Calculated properties

1. SrFe₂HfO₆ (space group R3), +2% biaxial strain in the (0001) plane: DFT-PBE net magnetic moment μ 0.00 μB per atom
2. RbAu3Se2 (space group P-3m1), +0.75% uniaxial strain along [0001]: HSE06@PBE theoretical band gap E_g 2.29 eV
3. CaRuO₂Se (space group P4/mmm): DFT-r2SCAN (remark: doubtful) net magnetic moment μ 0.17 μB per atom
4. WC-type molybdenum mononitride (space group P6̄m2), +2.4% biaxial strain in the (0001) plane, other dimensions held: DFT-r2SCAN (remark: without LO-TO splitting) top zone-centre optical mode 464 cm⁻¹
5. ZrF4 (space group P2/c): r2SCAN+D3(BJ) formation energy from the elements -4.00 eV atom⁻¹ [experiment: ZrF4 (C2/c): formation enthalpy -445 kcal/mol, or -3.86 eV/atom (single crystal, 298 K)]
6. Co₃PbN (space group Pm3̄m): DFT-r2SCAN DOS near E_F (about ±0.2 eV) 0.296 states/eV per atom, spin polarization around the Fermi energy -48.49 %, highest spin magnetic moment among all atomic sites 1.384 μ_B
7. MnAuZn2 (space group P4/mmm): DFT-PBEsol unit cell dimension a 2.774 Å, length of lattice vector c 7.321 Å, volumetric mass density 11.28 g/cm³, average distance from each atom to its closest neighbor 2.638 Å
8. RhCu (space group P6̄m2): DFT-PBE (remark: doubtful) net magnetic moment μ 0.26 μB per atom
9. Ni2In-type Cu₂In: LAK DOS near E_F (about ±0.2 eV) 0.169 states/eV per atom
10. AgPd (space group P3m1), -2.4% biaxial strain in the (11-20) plane: PET-OMat-S (machine-learned potential) elastic strain energy 9.950 meV atom⁻¹, ⟨σ_∥⟩ (tension positive) -3.749 GPa
11. CuAlCl₂Br₂ (space group Cm), +1% uniaxial strain along [010]: DFT (LDA) cell volume per atom 22.1 Å^3/atom
12. B2 rhodium aluminide (space group Pm3̄m): DFT (LDA) (remark: doubtful) average band velocity magnitude at E_F 5.341 10⁵ m/s
13. 6H-zinc monosulfide, -4.5% biaxial strain in the (0001) plane: Stillinger-Weber (force field) cell volume per atom 19.1 Å^3/atom [experiment: unstrained ZnS (4-layer polytype, P63mc): volume 19.81 Å³/atom (diffraction)]
14. ordered CdS₀.₅Se₀.₅ (space group R3̄m): DFT-PBE volumetric mass density 6.340 g/cm³, average distance from each atom to its closest neighbor 2.784 Å, unit cell dimension a 3.960 Å, average distance from the Cd site to its 6 nearest neighbors 2.802 Å
15. W₂NbGeSi₅ (space group Cm): DFT-PBE average distance from the Nb site to its 10 nearest neighbors 2.684 Å
16. CdZnTe2 (space group R3m): HSE06@PBE theoretical band gap E_g 1.70 eV
17. hexagonal tantalum diboride, -0.75% biaxial strain in the (0001) plane: DFT (LDA) theoretical band gap E_g 0.00 eV [experiment: unstrained TaB2 (P6/mmm): band gap 0 eV (metallic, no gap)]
18. GeMoP₂F₄ (space group Amm2): PBE+D3(BJ) (remark: doubtful) cell volume per atom 19.7 Å^3/atom
19. wurtzite GaN (space group P63mc): DFT-HSE06 theoretical direct gap E_g,dir 2.938 eV [experiment: band gap 3.45 eV (wurtzite, 298 K)]
20. InGaAl2Sb4 (space group Pmm2), at 2 GPa: DFT-PBEsol (remark: without LO-TO splitting) top zone-centre optical mode 328 cm⁻¹
21. TiCo (space group Pm3̄m): DFT-PBEsol average band velocity magnitude at E_F 3.224 10⁵ m/s, energy relative to the P6̄m2 phase -369.2 meV atom⁻¹
22. YTaO₄ (yttrium orthotantalate) (space group Cmmm): DFT-PBEsol harmonic mean of the directional hole effective masses 2.303 m0, G_H 80.07 GPa, modulus of elasticity (Hill average) 210.1 GPa, isotropic Poisson ratio (VRH) 0.312, aggregate compressional wave velocity V_P 6.453 km s⁻¹ [experiment: YTaO4 (P2/c): Young's modulus 182 GPa (film, nanoindentation)]
23. antifluorite disodium selenide (space group Fm3̄m): DFT-PBEsol (remark: without LO-TO splitting) top zone-centre optical mode 181 cm⁻¹
24. TiNbN₂ (space group P6̄m2): PET-OMAD-S (machine-learned potential) minimum optical phonon frequency ω_min at the Γ point (imaginary modes negative) 197.3 cm⁻¹